PBE0@PBE run on CsGaSe₃ [P2₁/c], (010) slab, 6.4 Å film finished: calculated bandgap = 3.8 eV [experimental value: CsGaSe3 (P21/c): optical gap = 2.17 eV (at an unstated temperature, by diffuse reflectance, on a powder)]
PBEsol run on GeSiCSn [P3m1], (112̄0) slab, 3.7 Å film finished: calculated bandgap = 0.7 eV
PBE+D3(BJ) run on InGaS2 [P-3m1], sheet, 2 layers finished: calculated bandgap = 1.6 eV
r2SCAN run on ZrGeTe [P4/nmm], (100) slab, 3.8 Å film finished: calculated bandgap = 0.0 eV [experimental value: bulk ZrGeTe (tetragonal ZrSiS-type (PbFCl-type), P4/nmm): band gap = 0 eV (metallic, no gap)]